First-principles data

## PdCu<sub>2</sub> (C2/m), at 8 GPa
DFT (PBEsol) results
lowest zone-center optical phonon frequency (negative if imaginary): 119.5 1/cm

## Ba<sub>2</sub>HfZrO<sub>6</sub> (Fm-3m)
DFT (PBEsol) results
remark: without LO-TO splitting
highest-frequency Γ mode without LO–TO splitting: 810 1/cm

## CaAgSb (F-43m)
vdW-DF-cx results
ΔE<sub>f</sub>: -0.64 eV atom⁻¹

## Ga<sub>2</sub>AlPAs<sub>2</sub> (P3m1)
OFR2 results
ΔE<sub>f</sub>: -0.47 eV atom⁻¹

## GeSb<sub>2</sub>S<sub>4</sub> (R-3m), -3% biaxial strain in the (0001) plane, other dimensions held
r2SCAN+rVV10 results
average distance from each atom to its closest neighbor: 2.635 angstrom
shortest Ge nearest-neighbour distance: 2.655 angstrom
distance from Ge to its farthest first-shell neighbor: 2.655 angstrom

## Ta<sub>2</sub>Ir (I4/mmm)
AM05 results
ΔE<sub>f</sub>: -0.30 eV atom⁻¹

## NaAlO<sub>2</sub> (I-42d)
MACE-MPA-0+D3(BJ) (machine-learned potential) results
V/N: 12.3 Å^3/atom

## Fr<sub>2</sub>CaH<sub>4</sub> (I4/mmm)
r2SCAN meta-GGA results
density ρ: 4.796 g cm⁻³
average distance from each atom to its closest neighbor: 2.579 angstrom
lattice parameter along the a axis: 4.629 angstrom
c-axis length: 15.84 angstrom
mean distance d<sub>avg</sub> of the 6 nearest atoms from the Ca site: 2.308 angstrom

## MoAg<sub>2</sub> (R-3m)
HSE06 hybrid DFT results
V/N: 16.6 Å^3/atom

## Pb<sub>2</sub>ScNbO<sub>6</sub> (P4/mmm)
DFT (PBEsol) results
calculated smallest direct gap: 1.390 eV
experiment: Pb2ScNbO6 (alloy, Pm-3m): band gap = 3.2 eV (optical absorption edge)

## Sc<sub>5</sub>Al<sub>3</sub>N<sub>8</sub> (P4mm)
r2SCAN+D3(BJ)-ATM results
calculated bandgap: 0.62 eV

## CuInSnTe<sub>4</sub> (I-4)
DFT (PBEsol) results
B<sub>0</sub>: 26 GPa

## gamma-InSe
PET-OMAD-S+D3(BJ) (machine-learned potential) results
direction-averaged lattice contribution to the thermal conductivity at 300 K: 5.581 W/m-K
phonon thermal conductivity κ<sub>ph</sub> in the plane normal to c at 300 K: 7.443 W/m-K
phonon thermal conductivity along the c-axis at 300 K: 1.856 W/m-K
isotropic average of the lattice thermal conductivity tensor at 300 K in the absence of isotopic disorder: 5.672 W/m-K
experiment: thermal conductivity = 0.76 W/(m K) (along c, 295 K, time-domain thermoreflectance), thermal conductivity = 8.5 W/(m K) (in the basal plane, 295 K, beam-offset time-domain thermoreflectance), thermal conductivity = 1.74 W/(m K) (γ, along c)

## CaHfN<sub>2</sub> (R-3m)
PET-OMAD-S (machine-learned potential) results
elastic tensor component C<sub>44</sub>: 122.8 GPa
Hill-averaged Poisson ratio: 0.180
aggregate compressional wave velocity V<sub>P</sub>: 6.620 km s⁻¹
S-wave velocity of the polycrystalline material: 4.136 km s⁻¹
elastic Debye temperature θ<sub>D</sub>: 581.2 K

## Cs<sub>2</sub>TeO<sub>4</sub> (I-42m)
SCAN+rVV10 results
V/N: 32.7 Å^3/atom

## wurtzite ZnSe, -4.5% biaxial strain in the (10-10) plane
Stillinger-Weber (force field) results
strain energy: 34.55 meV atom⁻¹
average of the two in-plane principal stresses (tension taken as positive): -6.174 GPa

## RbNa<sub>2</sub>Sc<sub>3</sub>Te<sub>6</sub> (Cm)
r2SCAN meta-GGA results
remark: without LO-TO splitting
highest-frequency Γ mode without LO–TO splitting: 248 1/cm

## AuIn<sub>5</sub> (P4/mmm)
HSE06 hybrid DFT results
V/N: 24.8 Å^3/atom

## B1 MgO
r2SCAN meta-GGA results
V/N: 9.2 Å^3/atom
experiment: volume = 9.31 Å³/atom (296 K, diffraction)

## GaAl<sub>3</sub>N<sub>2</sub>P<sub>2</sub> (P3m1)
r2SCAN meta-GGA results
V/N: 15.3 Å^3/atom

## 2H-SnS<sub>2</sub> (P-3m1), at 4.5 GPa
DFT-LDA results
V/N: 19.7 Å^3/atom

## MgCu<sub>2</sub>GeTe<sub>4</sub> (I-42m)
r2SCAN meta-GGA results
B<sub>0</sub>: 53 GPa

## La<sub>4</sub>Au<sub>2</sub>Zn<sub>3</sub>Ag<sub>3</sub> (Fmm2)
DFT (PBEsol) results
remark: doubtful: the cell and its end members may not have kept one structure
excess enthalpy over a mechanical mixture of Pmm2 La<sub>2</sub>AuAg<sub>3</sub> and Pmm2 La<sub>2</sub>AuZn<sub>3</sub>: -19.49 meV atom⁻¹

## Pd2CuAl3 (P4/mmm)
DFT (PBEsol) results
B<sub>0</sub>: 158 GPa

## Rb<sub>2</sub>Li<sub>4</sub>PSb (Pmm2)
PET-MAD-S 1.6 (machine-learned potential) results
lowest zone-center optical phonon frequency (negative if imaginary): 46.22 1/cm

## NbVRu<sub>2</sub> (P4/mmm)
r2SCAN meta-GGA results
ΔE<sub>f</sub>: -0.22 eV atom⁻¹

## RbAg<sub>5</sub> (P6/mmm)
PET-MAD-S 1.6 (machine-learned potential) results
Voigt–Reuss–Hill shear modulus: 21.41 GPa
VRH Young's modulus: 56.22 GPa
elastic tensor component C<sub>11</sub>: 65.72 GPa
elastic tensor component C<sub>12</sub>: 30.95 GPa
elastic tensor component C<sub>13</sub>: 43.75 GPa
elastic tensor component C<sub>33</sub>: 101.7 GPa

## ZrSn3S7Se (P3m1)
rVV10 results
conduction-band effective mass: 0.54 m_0

## Ba<sub>2</sub>ZnAgN (P4/mmm)
SOGGA results
remark: without LO-TO splitting
highest-frequency Γ mode without LO–TO splitting: 644 1/cm

## Cs<sub>4</sub>HgP<sub>2</sub> (R-3m)
PBEsol+D3(BJ) results
lowest zone-center optical phonon frequency (negative if imaginary): 33.70 1/cm

## Ba<sub>2</sub>TaSnO<sub>6</sub> (P4/mmm), +1.5% uniaxial strain along [110]
DFT (PBEsol) results
V/N: 14.5 Å^3/atom

## MoRu<sub>3</sub> (I4/mmm)
HSE06 hybrid DFT results
ΔE<sub>f</sub>: 0.04 eV atom⁻¹